SevenNet-0 (machine-learned potential) predicts that ZrPtSi [P4/nmm] has a volume of 19 Å³/atom. Measurements on ZrPtSi (Pnma) find a volume of 16.17 Å³/atom (295 K, diffraction). PET-OMAD-S (machine-learned potential) predicts that ordered PbS0.75Se0.125Te0.125 [R-3m] has a bulk modulus of 51 GPa. EAM (force field) predicts that tetrataenite (NiFe) (at 1.5 GPa) has a volume of 10 Å³/atom. In the lab, NiFe (P4/mmm) at ambient pressure shows a volume of 11.49 Å³/atom (diffraction). SevenNet-0 (machine-learned potential) predicts that Co2FeCd [Fm-3m] has a lowest optical phonon at the zone centre (negative if imaginary) of 134.6 cm⁻¹. PBE+U predicts that CdNi2P2O8 [Fddd] has a largest spin moment on one atom of 1.800 μB. PBEsol predicts that HfZr3CN3 [Amm2] (-1.2% uniaxial strain along [001]) has a lattice constant a of 3.234 Å, a lattice constant b of 6.484 Å, a lattice constant c of 9.027 Å, a density of 8.881 g/cm³, a mean distance to the nearest neighbour of 2.248 Å and a shortest distance from N to its first shell of neighbours of 2.239 Å. PET-OMAD-S (machine-learned potential) gives In4GaBP6 [Cm] a volume of 22 Å³/atom. r²SCAN gives Mn3PtAu2Sb3 [P3m1] (on the lattice of Mn3PtNi2Sb3) a net magnetic moment of 1.5 μB/atom. WC predicts that GdIr3 [Pm-3m] has a computed band gap of 0.0 eV. r²SCAN predicts that CsNb2VO8 [P-3] has a net magnetic moment of 0.0 μB/atom. PBEsol predicts that LaMn2Li3 [P6/mmm] (+2.4% uniaxial strain along [1-100]) has a net magnetic moment of 0.0 μB/atom. rVV10 predicts that MgGe2HfO5 [P3m1] has a formation energy of -2.1 eV/atom.